We ran r²SCAN on trigonal ZnTi2SnO6 (P-3) and found that its clamped-ion dielectric permittivity ε(∞) is 5.20, its minimum optical phonon frequency at q = 0 is 46 cm^-1, its max. Gamma-point phonon frequency (incl. LO/TO splitting) is 758 cm^-1 and its average frequency ω_avg of the polar lattice vibrations is 257 cm^-1.

When orthorhombic Au2O3 (Fdd2) is calculated with r²SCAN+rVV10, the net spin moment is 0.00 μ_B/atom.

When rhombohedral Ag2IrI6 (R-3) is calculated with r²SCAN+rVV10, for the best-conducting or the mean polarisation, the lowest plasmon resonance energy (max-conductivity or avg. polarization) is 17.63 eV.

We ran HSE on ZnCrO4 (Cmcm) and found that its theoretical energy gap is 3.34 eV.

When trigonal LiScTe2 (P3m1) is calculated with r²SCAN+rVV10, the crystal density is 4.54 g cm⁻³, the ΔE vs. competing phases is 50 meV atom⁻¹ and the cohesive energy per atom is 4.06 eV atom⁻¹.

We ran r²SCAN on Pd2PtTl3 (Cmmm) and found that its ρ(300 K) is 17.5 micro-ohm cm.

When o-CsCu5S3 is calculated with r²SCAN, at 300 K with vibrations, the V(300 K) from r2SCAN with phonon contributions is 19.25 Å3/atom. In experiments on it, the volume is 18.95 Å³/atom (diffraction).

When orthorhombic TmZn3 (Pnma) is calculated with r²SCAN, the heat of formation is -0.41 eV atom⁻¹.